DFT results

DFT-HSE06 gives AgBiP2S6 (C2) an E_form of -0.3 eV/atom. DFT-r2SCAN predicts that CsRbSn2O3 (R-3m) (temperature: 300, carriers: holes, doping: 19) has an AMSET hole mobility along the second-best axis at 300 K of 54 cm² V⁻¹ s⁻¹, a relative contribution of polar optical phonons to hole scattering in the pure crystal at 300 K of 100 %, a hole mobility at p = 10¹⁹ cm⁻³ and 300 K (AMSET) of 91 cm² V⁻¹ s⁻¹, an AMSET-predicted p-type electrical conductivity at a carrier density of 10¹⁹ cm⁻³ and T = 300 K of 146 S/cm, a peak p-type ZT at 300 K with an assumed lattice thermal conductivity of 0.09 and a hole deformation potential Ξ_h of 1.0 eV. DFT-r2SCAN predicts that LiBe2AlS4 (I-42m) has a low-frequency dielectric constant of 7. DFT-r2SCAN predicts that monoclinic RbTaO3 has a low-frequency dielectric constant of 16. Measurements on RbTaO3 (Pm-3m) find a static permittivity of 1500 (300 K, LCR meter). a thermal average over PBEsol's bands (fitted to HSE06's) gives Sr2OBr2 (Ibam) (carriers: electrons) a HSE06 conductivity effective mass of electrons of 0.359 m₀. r²SCAN+rVV10 predicts that Cs2LiInBi2 (Ibam) has an effective mass of electrons of 0.51 m₀. DFT-HSE06 gives Pb(PF6)2 (P-4m2) a calculated bandgap energy of 8.1 eV. DFT-PBEsol predicts that RbRh2P2 (I4/mmm) has a 300 K nanowire resistivity for a square cross section 8 nm on a side of 27.9 μΩ-cm.